DFT results

According to GGA-PBEsol, Co2GeSi [P21] (+3% uniaxial strain along [100]) has a calculated energy band gap of 0.00 eV. At the r²SCAN level, MnFeCo2Ni4 [P-4m2] (on the lattice of MnFeNi4Pt2) shows a near-Fermi-level density of states (DOS, window half-width ≈ 0.2 eV) of 0.666 states/eV per atom, a spin polarization around the Fermi energy of -56.06 % and a maximum site-projected spin moment of 3.831 μB. At the GGA-PBE level, In3GaSbAs3 [R3m] (+0.5% biaxial strain in the (0001) plane) shows an ε_zz (z normal to the (0001) plane) of -0.260 %. According to PET-OMat-S (machine-learned potential), Ta2NbN3 [Pmc21] (+1.5% biaxial strain in the (100) plane) has an E(ε) − E(0) of 9.890 meV atom⁻¹ and a mean in-plane stress (negative in compression) of 8.931 GPa. At the r²SCAN level, Al5PAs4 [R3m] shows an electron effective mass of 0.32 m0. According to r²SCAN, Ag2Cu3InSn2 [Pm] has a near-Fermi-level density of states (DOS, window half-width ≈ 0.2 eV) of 0.317 states/eV per atom. According to GGA-PBEsol, HfGe2SiO8 [P3] has a V/N of 18.6 Å^3/atom. According to rigid-ion Morse (force field), Sr2ZrTiO6 [I4/m] (at 6 GPa) has a V/N of 12.7 Å^3/atom. At the LDA+U level, Li6HgO4 [P42/nmc] shows a calculated minimum vertical band gap of 1.829 eV. At the HSE06 level, CsPbClBr2 [P4/mmm] shows a calculated energy band gap of 2.56 eV. As measured, CsPbClBr2 (alloy, Pnma) has a band gap of 2.59 eV. At the GGA-PBE level, InPt [Pm-3m] shows a V/N of 18.4 Å^3/atom. At the HSE06@PBE level, vacancy-ordered double perovskite cesium chlorostannate (-0.75% biaxial strain in the (001) plane) shows a calculated energy band gap of 3.99 eV. Experiment gives unstrained Cs2SnCl6 (cubic vacancy-ordered double perovskite, Fm-3m) an optical gap of 3.97 eV (powder, UV-visible reflectance/absorption). According to CHGNet 0.3.0 (machine-learned potential), PdNi [P-6m2] (+1.5% biaxial strain in the (10-10) plane) has an E(ε) − E(0) of 3.947 meV atom⁻¹ and a mean in-plane stress (negative in compression) of 2.956 GPa. At the GGA-PBEsol level, hexagonal trisodium phosphide shows a G_H of 15.34 GPa, an E_VRH of 38.44 GPa, an elastic tensor component C11 of 51.32 GPa, an elastic tensor component C12 of 20.95 GPa and an elastic tensor component C13 of 6.83 GPa. At the GGA-PBE level, γ′-Ni3Al [Pm-3m] (at 16 GPa) shows a near-Fermi-level density of states (DOS, window half-width ≈ 0.2 eV) of 0.877 states/eV per atom, a mean Fermi speed of 2.434 10⁵ m/s, a spin polarization around the Fermi energy of -29.44 % and a maximum site-projected spin moment of 0.216 μB. As measured, Ni3Al (cubic Cu3Au type (L1_2), Pm-3m) at ambient pressure has an ordered moment of 0.075 μB (for Ni, magnetisation). According to LDA, Mg2NCl (magnesium nitride chloride) [R-3m] (+1.5% shear strain between [11-20] and [1-100]) has an electron effective mass of 0.23 m0. At the PET-OMat-S (machine-learned potential) level, Co3Ni2Si10 [C2/m] (+2.25% shear strain between [010] and [001]) shows an E(ε) − E(0) of 1.001 meV atom⁻¹ and a shear stress of 1.113 GPa. According to GGA-PBE, tetragonal BaTiO3 [P4mm] has a lowest Γ-point phonon frequency excluding acoustic modes (imaginary reported as negative) of -131.9 1/cm, a direction-averaged optical dielectric constant of 5.825, a directionally averaged long-wavelength refractive index of 2.413 and a birefringence (n_e − n_o) of -0.223. As measured, it has an electronic permittivity of 5.8 (square of refractive index), a refractive index of 2.365 (at 546 nm) and a size of the birefringence of 0.097 (single crystal, at 450 nm). At the GGA-PBEsol level, minium (trilead tetraoxide) (+1% uniaxial strain along [100]) shows a lattice parameter c of 6.658 angstrom, a density ρ of 8.788 g cm⁻³, an average nearest-neighbor distance of 2.189 angstrom, a d_min(O–first shell) of 2.148 angstrom, a d_max from O to its first coordination shell of 2.342 angstrom and a ⟨ε_⊥⟩ of -0.531 %. In experiments on unstrained Pb3O4 (minium, P42/mbc), a = 8.815, c = 6.565 Å (298 K, X-ray diffraction) and the density is 9100 kg/m³. At the PET-OMat-S (machine-learned potential) level, InN (indium mononitride) (+1.2% biaxial strain in the (0001) plane) shows a V/N of 16.3 Å^3/atom. In the lab, unstrained InN (P63mc) shows a volume of 15.39 Å³/atom (diffraction). According to PBE+D3(BJ), In2AlAs3 [I-4m2] has an elastic tensor component C33 of 84.01 GPa and an elastic tensor component C44 of 38.95 GPa. At the GGA-PBE level, Cr5Te8 [P-3m1] (+2% biaxial strain in the (0001) plane, other dimensions held) shows a calculated energy band gap of 0.00 eV. According to GGA-PBEsol, Ca3Ag8 [Im-3m] has an E_f of -0.22 eV/atom. At the GGA-PBEsol level, La3YFe4O12 [Im-3m] shows a density ρ of 7.028 g cm⁻³, an average nearest-neighbor distance of 2.050 angstrom, a unit-cell edge length a of 7.578 angstrom and an average distance from the Fe site to its 6 nearest neighbors of 1.895 angstrom. At the MACE-MPA-0+D3(BJ) (machine-learned potential) level, NaLiS2 [P-3m1] shows a V/N of 18.4 Å^3/atom. According to PET-OMat-S (machine-learned potential), MoNiGeSi [P21/m] has an E_f of -0.23 eV/atom. At the GGA-PBE level, CuAu3 [Pm-3m] shows an orientationally averaged unscreened plasma frequency of 7.168 eV and a (ρλ)_avg over directions of 10.43 10⁻¹⁶ Ω m². According to GGA-PBEsol, TaRuSi [Ima2] (+1% biaxial strain in the (001) plane) has a V/N of 14.6 Å^3/atom. According to LDA, Ti5Se4 [I4/m] (+1.5% biaxial strain in the (001) plane) has a near-Fermi-level density of states (DOS, window half-width ≈ 0.2 eV) of 0.793 states/eV per atom. At the GGA-PBE level, TaNbC [P3m1] (P3m1 order with 40% unlike pairs) shows a calculated energy band gap of 0.00 eV. At the HSE06@PBE level, LiAlSi2N4 [I-4] shows a calculated minimum vertical band gap of 4.958 eV. At the PBE+D3(BJ) level, Ti2ReMoS8 [P3m1] (+2.25% shear strain between [11-20] and [1-100]) shows a calculated energy band gap of 0.00 eV.